First-principles data

* C6H4BrNO (space group P2_1/c, No. 14): r2SCAN+rVV10 energy above hull 367 meV/atom, cohesive energy 5.05 eV/atom, density 2.05 g/cm³
* Tl2InNpI6 (space group R3, No. 146): r2SCAN+U volume 48.2 Å³/atom
* Tl2ReBr4Cl2 (space group C2/m, No. 12): r2SCAN+rVV10 nearest neighbours (Re–Cl) 2.35 Å, nearest neighbours (Re–Br) 2.51 Å, nearest neighbours (Tl–Cl) 3.26 Å
* CsRb2CrO4 (space group I-42m, No. 121): r2SCAN+U volume 21.4 Å³/atom
* Zr5Al (space group Cmmm, No. 65): r2SCAN mean Bader basin volume (Zr) 21.3 Å³, mean Bader basin volume (Al) 24.7 Å³
* Ca2MnIr4Ga3 (space group P-4m2, No. 115): r2SCAN states at the Fermi level 0.33 per eV per atom
* C9H8N2S (space group P4_3, No. 78): r2SCAN+rVV10 formation energy -0.01 eV/atom
* orthorhombic lead hafnate (space group Pbam, No. 55): HSE06 theoretical band gap 3.82 eV; vs measured: band gap = 3.4 eV (perovskite, optical measurement)
* Ca12As5N2 (space group C2/m, No. 12): r2SCAN+rVV10 plasma frequency 1.06 eV, rms Fermi velocity 1.92 ×10⁵ m/s, resistivity times mean free path 95.5 ×10⁻¹⁶ Ω m², lowest plasma frequency 0.77 eV, highest plasma frequency 1.32 eV, resistivity times mean free path along best axis 59.3 ×10⁻¹⁶ Ω m²
* ZnInAlTe2Se2 (space group C2, No. 5): r2SCAN+rVV10 mean Bader basin volume (Zn) 16.1 Å³, mean Bader basin volume (In) 22.2 Å³, mean Bader basin volume (Al) 7.4 Å³, mean Bader basin volume (Te) 41.6 Å³, mean Bader basin volume (Se) 35.7 Å³
* Y2Ni4RhGe3 (space group P-4m2, No. 115): r2SCAN interband ε2 (3 eV) 8.9, interband ε2 (5 eV) 7.3
* CaCe2Se4 (space group I-42d): r2SCAN+rVV10 formation energy -2.25 eV/atom
* double perovskite Ba2ErSbO6: r2SCAN distance to the next valence band 0.00 eV
* Zr6PtBi (space group Pm-3, No. 200): r2SCAN shear modulus 57.0 GPa, Young's modulus 147 GPa, Poisson ratio 0.29, density 9.20 g/cm³, hydrostatic bulk modulus 119 GPa, universal anisotropy index 0.41
* MgRhZn2 (space group I4/mmm): r2SCAN bulk modulus 121 GPa
* La7Zn (space group Fm-3m): r2SCAN field gradient Vzz (Zn) 0.00 ×10²¹ V/m²
* LiBi(BO3)2 (space group R-3, No. 148): r2SCAN volume 10.2 Å³/atom
* Ca2Au3Ga4Al (space group P-4m2): r2SCAN states at the Fermi level 0.39 per eV per atom
* pyrochlore Lu2V2O7 (space group Fd-3m): r2SCAN+U Young's modulus 263 GPa, Poisson ratio 0.30, density 7.71 g/cm³, hydrostatic bulk modulus 219 GPa, universal anisotropy index 0.17, bulk over shear modulus 2.16
* ScPaTe4 (space group P2/m, No. 10): r2SCAN+rVV10 hole density of states mass 2.4 m_e, effective density of valence states at 300 K 9.1e+19 per cm³, distance to the next valence band 0.23 eV
* Y6ZnIn5 (space group Cmmm, No. 65): r2SCAN resistivity times mean free path along worst axis 31.7 ×10⁻¹⁶ Ω m²
* Sn2SF2 (space group C2/m, No. 12): r2SCAN+rVV10 formation energy -1.62 eV/atom
* VCrFe6 (space group Pm-3, No. 200): r2SCAN volume 12.2 Å³/atom
* LiPb2US5 (space group Cmc21): r2SCAN+rVV10 distance to the next valence band of its spin 0.04 eV
* Cs2NaVSe4 (space group P2_1/m, No. 11): r2SCAN+rVV10 mean Bader basin volume (Cs) 39.3 Å³, mean Bader basin volume (Na) 9.8 Å³, mean Bader basin volume (V) 10.8 Å³, mean Bader basin volume (Se) 42.1 Å³
* La2AcGaN4 (space group Cmcm, No. 63): r2SCAN + SOC r2SCAN gap with the coupling 0.56 eV
* C6H6N4NiS2 (space group P212121): r2SCAN+rVV10 net magnetic moment 0.11 μB/atom
* NaAu3TiSe4 (space group P-43m, No. 215): r2SCAN+rVV10 nearest neighbours (Ti–Se) 2.46 Å, nearest neighbours (Au–Se) 2.59 Å, nearest neighbours (Na–Se) 2.84 Å
* MgMnAu4Al2 (space group R-3m, No. 166): r2SCAN sizes of spin moments (with spin-orbit coupling, Mn) 4.08 μB
* Ag2Zn3Al4 (space group P3m1, No. 156): r2SCAN resistivity times mean free path along worst axis 15.3 ×10⁻¹⁶ Ω m²
* Ni3Co2Sb(PO4)6 (space group P1, No. 1): r2SCAN+U formation energy -1.90 eV/atom
* SrMgCu4 (space group F-43m, No. 216): r2SCAN plasma frequency 4.53 eV, rms Fermi velocity 4.25 ×10⁵ m/s, resistivity times mean free path 11.7 ×10⁻¹⁶ Ω m²